Simulation summary

With r²SCAN+rVV10, we obtain for AgTmS$_{2}$ (space group I4$_{1}$md, #109) an E$_{form}$ of -1.56 eV atom⁻¹. Calculations on CdSiSe$_{3}$ (space group I-42d, #122) with HSE06 yield a calculated bandgap of 2.68 eV. With r2SCAN, we obtain for IrAs$_{2}$ (iridium diarsenide) (space group Pa-3, #205) an E$_{form}$ of -0.36 eV atom⁻¹. Calculations on Na$_{2}$Ti$_{5}$C$_{3}$O$_{4}$ (space group R-3m, #166) with r2SCAN yield a volumetric mass density of 4.42 g/cm^3, an energy relative to competing phases of -11 meV per atom, an E$_{coh}$ of 6.30 eV atom⁻¹ and a density of states at the Fermi level of 0.17 per eV per atom. Calculations on BaAg3Sb2 (space group P6/mmm) with r2SCAN yield a net magnetic moment μ of 0.00 μB per atom. With r²SCAN+rVV10, we obtain for GaAsO$_{4}$ (gallium arsenate) (space group C222$_{1}$, #20) a calculated bandgap of 4.08 eV. Calculations on CsTe2O6 (space group R-3m) with HSE06 yield a calculated bandgap of 1.51 eV. When CsTe2O6 (R-3m) is measured, the band gap is 1.36 eV (powder, diffuse reflectance). Calculations on Li$_{2}$BeSiO$_{4}$ (lithium beryllium silicate) (space group I-42m, #121) with r2SCAN yield a volumetric mass density of 2.78 g/cm^3, an energy relative to competing phases of 83 meV per atom and an E$_{coh}$ of 5.62 eV atom⁻¹. As measured, Li2BeSiO4 (liberite, Pc) has a density of 2.69 g/cm³ (measured specific gravity).